Calculated properties

formula	space group	functional	remark	atomic volume [Å3/atom]	lab value
rhombohedral LuAP	R3c, #161	PBE	-	10	-
Ba2Pd4BiAs3	I4mm	SevenNet-0 (machine-learned potential)	-	25	-
VMoN2	P-3m1	PBEsol	-	9	-
orthorhombic SnSi2Ge3	Imm2, #44	PET-OMat-S+D3(BJ) (machine-learned potential)	-	23	-
tetragonal silica	I41/amd, #141	PW91	-	9	SiO2 (P3121): volume = 12.58 Å³/atom (diffraction)
alpha-tungsten disilicide	-	PBEsol	-	13	volume = 13.48 Å³/atom (diffraction)
Ti2MnOs	Fm-3m	PET-OMat-S (machine-learned potential)	-	14	-
1T-platinum diselenide	P-3m1, #164	LDA	doubtful: it relaxed to a cell whose proportions differ from the given one's by over 8%	19	volume = 20.18 Å³/atom (diffraction)
GaAlP2	R3m	PET-OMat-S (machine-learned potential)	-	21	-
Na5Cl3Br2	C2/m	PET-MAD-S 1.6 (machine-learned potential)	-	24	-
monoclinic SnSi2	C2/m, #12	PBE	-	25	-
zinc telluride	-	PET-MAD-S 1.6 (machine-learned potential)	-	29	volume = 28.22 Å³/atom (diffraction)
Nb2W2Se7Te	Cm	LDA	-	21	-
cubic Mg3CuO4	Pm-3m, #221	MACE-MPA-0 (machine-learned potential)	-	10	-
cubic MnCo3	Pm-3m, #221	MEAM (force field)	-	11	-
orthorhombic VNbO4	Imm2, #44	PBE	-	18	-
orthorhombic Ta2NbGe4Si2	C222, #21	PBEsol	-	15	-
GeSiO4	C2	PBE	-	16	-
wurtzite gallium phosphide	-	PET-OMAD-S (machine-learned potential)	-	20	GaP (F-43m): volume = 20.24 Å³/atom (diffraction)
InGaB6Sb8	Amm2	PET-OMat-S (machine-learned potential)	-	21	-
tetragonal RbFe2Bi2	I4/mmm, #139	MACE-MPA-0 (machine-learned potential)	-	26	-
monoclinic HfWO4	P21, #4	PBEsol	-	11	-
rhombohedral Ca2Ir3O8	R-3m, #166	PBEsol	-	13	-
tetragonal ordered PdGe0.5Si0.5	P4/mmm, #123	PBE	-	15	-
tetragonal Ru2Co3Si5	P4/mmm, #123	PBEsol	-	11	-
rhombohedral Bi2Te2S	R-3m, #166	PBE+D3(BJ)	-	30	volume = 32.29 Å³/atom (diffraction)
NaYS2	R-3m	PBEsol	-	22	volume = 22.49 Å³/atom (302 K, diffraction)
rhombohedral NbSSe	R3m, #160	PBE+D3(BJ)	-	20	-
tetragonal Mg2PbP2	P-4m2, #115	BLYP	-	24	-
orthorhombic ordered Zr0.25Ti0.75GeSi	C222, #21	PET-OMat-S (machine-learned potential)	-	16	-
Cs2AgAuO2	Fmmm	PBEsol	-	26	-
LuHf2Zr	P-6m2	PBEsol	-	23	-